DFT results

Mn16SiGe (C2/m) by HSE06 hybrid DFT → near-Fermi-level density of states (DOS, window half-width ≈ 0.4 eV) 0.582 states/eV per atom
Hg3ZnSTe3 (R3m) by DFT (PBEsol) → second-order elastic constant C44 13.33 GPa, Poisson's ratio from the Hill-averaged bulk and shear moduli 0.353, longitudinal wave speed c_L in a polycrystal 3.009 km s⁻¹, aggregate shear-wave velocity V_S 1.434 km s⁻¹, Debye temperature from elastic wave velocities 153.6 K
CuO (Cmce), started as Cmc21 by r²SCAN+rVV10 → theoretical density 6.641 g/cc, average distance from each atom to its closest neighbor 1.961 Å, cell length a 3.913 Å, lattice constant b 5.190 Å, unit-cell edge length c 7.835 Å, minimum nearest-neighbour distance for Cu 1.961 Å; vs observed: CuO (tenorite, C2/c): density = 6.508 g/cm³ (299 K)
Co-Cu-In compound Co4CuIn3 (P3m1) by MACE-MPA-0 (machine-learned potential) → formation energy per atom 0.40 eV atom⁻¹
tantalum titanium oxide (TaTi2O6) (P-31m), ordered P-31m structure with 33% unlike-atom pairs by MACE-MPA-0 (machine-learned potential) → formation energy per atom -3.03 eV atom⁻¹
Hf-Nb compound HfNb4 (C2/m), lattice parameters set to TiNb4 values by vdW-DF2 → near-Fermi-level density of states (DOS, window half-width ≈ 0.2 eV) 1.455 states/eV per atom
TiWS2Se2 (P-3m1), +0.5% equibiaxial strain in (0001) by r²SCAN+D3(BJ) → volume 20.0 Å³ per atom
Cr-Au compound CrAu4 (I4/m), moments aligned ↑↑↓ by DFT (PBEsol) → near-Fermi-level density of states (DOS, window half-width ≈ 0.4 eV) 0.500 states/eV per atom, spin polarisation near the Fermi level 11.19 %, largest atomic spin magnetic moment 3.461 μB, E − E(FM start) -25.57 meV per Cr atom; vs observed: CrAu4 (Au4X structure, I4/m): ordered moment = 3.2 μB (for Cr, literature magnetic measurement)
Ir4Ru5 (I4/mmm) by DFT (PBEsol) → formation energy per atom 0.04 eV atom⁻¹
CdSr2IrO5 (Immm) by SevenNet-0 (machine-learned potential) → volume 15.0 Å³ per atom
Hf-Cr-Al compound HfCr4Al3 (P4/mmm) by DFT (PBEsol) → bulk modulus B_0 135 GPa
alpha-Mg2C3, -2% equibiaxial strain in (001) by rSCAN → volume 12.1 Å³ per atom